First-principles data

copper(II) metavanadate (P1̄, triclinic), -1% [001] uniaxial strain | WC | largest local spin magnetic moment μ_spin: 0.549 μB [measured: unstrained CuV2O6 (triclinic, P-1): ordered moment 0.7 μB (for Cu, 0 K, powder neutron diffraction with NMR extrapolation)]